| Crystal | Symmetry | Case | measured | Functional | Remark | Result |
|---|---|---|---|---|---|---|
| Ti2AuC | R3m | - | - | optPBE-vdW | - | E_f -0.7 eV atom⁻¹ |
| BaSI | Immm | - | - | TASK | doubtful | hole effective mass mh* harmonically averaged over directions 4.610 m₀ |
| CuGa₄Ni₂ | I4/mmm | - | - | HSE06 | - | volume 14 A^3/atom |
| lithium tetraselenophosphate | I-42m | - | - | r2SCAN | - | hole effective mass mh* harmonically averaged over directions 1.047 m₀ |
| Ge₂Si | Imm2 | - | - | PBEsol | - | E_f 0.0 eV atom⁻¹ |
| yttrium nickel borocarbide | I4/mmm | +2.4% biaxial strain parallel to (100) | - | PBEsol | - | λep 0.706; electron MFP at 300 K 3.816 nm |
| Mg₃SeTe₅Zn₃ | P3m1 | - | - | r2SCAN | - | calculated minimum direct band gap 1.162 eV |
| methane | C2/c | P = 2 GPa | - | OFR2 | - | calculated band gap Eg 8.0 eV |
| CN | Pnnm | -0.5% biaxial strain parallel to (010) | CN (Pbca): refractive index 1.462 (film, at 670 nm, 100 K, two-laser interferometry) | HSE06+BSE | - | 589 nm refractive index with excitonic contributions included 2.298 |
| AlAs₃Ga₂ | P3m1 | P = 2 GPa | - | r2SCAN | - | lowest optical phonon frequency at Γ (imaginary shown as negative) 58.51 cm⁻¹; lattice thermal conductivity at 300 K, averaged over x, y and z 41.56 W/m-K; κL perpendicular to c at 300 K 45.09 W/m-K; average lattice thermal conductivity of the isotopically pure crystal at 300 K 42.25 W/m-K |
| HfP₂Rh₂Zr | R3m | - | - | PET-MAD-S 1.6+D3(BJ) (machine-learned potential) | without LO-TO splitting | highest phonon wavenumber at q = 0 (without LO–TO splitting) 289 cm⁻¹ |
| Hf₂O₈SiTi | Cmm2 | - | - | PBEsol | - | E_f -3.1 eV atom⁻¹ |
| YTi2N3 | P-3m1 | - | - | vdW-DF2 | - | lowest optical phonon frequency at Γ (imaginary shown as negative) 142.5 cm⁻¹ |
| AlGaPSb | Pmm2 | - | - | r2SCAN | - | calculated band gap Eg 0.6 eV |
| Hf₃N₃Zr | R3m | - | - | r2SCAN+D3(BJ)-ATM | - | volume 13 A^3/atom |
| Na₆OTe₂ | P-3m1 | - | - | HSE06 | - | average electron effective mass 0.22 m₀ |